PBE+D3 predicts that Ga_{Mg} in magnesium metasilicate (MgSiO₃) (space group C2/m) (1 out of 6) has a computed widest gap near the Fermi level of 2.417 eV and a computed gap between filled and empty levels of 0.000 eV. In the lab, undoped MgSiO3 (enstatite, Pbca) shows a band gap of 8.8 eV (300 K, normal-incidence specular reflectance). HSE06@PBE predicts that double perovskite strontium magnesium tungstate (space group I4/m) has a computed widest gap near the Fermi level of 4.938 eV and a computed gap between filled and empty levels of 4.938 eV. In the lab, it shows an optical gap of 3.6 eV (at room temperature, from the onset of optical absorption). GGA-PBEsol predicts that Sr5ZrTi4O15 (space group R-3m) has a computed widest gap near the Fermi level of 1.930 eV and a computed gap between filled and empty levels of 1.930 eV. Experimentally, SrTi0.8Zr0.2O3 (alloy, Pm-3m) has a band gap of 3.19 eV (nanostructure, UV-visible absorption onset). HSE06@PBE gives a neutral Si-on-C antisite (site 5 of 6) in SnSi5C6 (space group P3m1) (48-atom cell) a computed widest gap near the Fermi level of 1.049 eV and a computed gap between filled and empty levels of 1.049 eV. GGA-PBEsol predicts that Siᵢ× in Zn₂GeSiN₄ (space group Pc) (supercell size: 32 atoms) has a computed widest gap near the Fermi level of 0.938 eV and a computed gap between filled and empty levels of 0.711 eV. GGA-PBE predicts that Ge_{Si}× (site 1 of 4) in SiGe (space group P3m1) (supercell size: 32 atoms) has a computed widest gap near the Fermi level of 0.416 eV and a computed gap between filled and empty levels of 0.416 eV. Experiment gives Si0.5Ge0.5 (alloy, amorphous) an optical gap of 1.45 eV (film, hydrogenated a-Si,Ge:H, about 50 at.% Ge, glow discharge, Tauc plot). r²SCAN+rVV10 gives Cr_{W} in MoWS₄ (space group P6̄m2) (1 out of 4) (remark: doubtful) a computed widest gap near the Fermi level of 0.750 eV and a computed gap between filled and empty levels of 0.750 eV. In experiments on undoped MoWS4 (alloy, P63/mmc), the band gap is 1.4 eV (photoluminescence at ambient conditions). r²SCAN0 gives N_{O} (site 3 of 6) in Zn₂MgO₃ (space group P3m1) (N doping level: 16.7%) a computed widest gap near the Fermi level of 0.495 eV, a computed gap between filled and empty levels of 0.000 eV, a net spin moment of the cell of 1 μB and a largest spin moment on one atom of 0.734 μB. In experiments on Zn2MgO3 (alloy, P63mc), the band gap is 3.99 eV (film, optical transmission).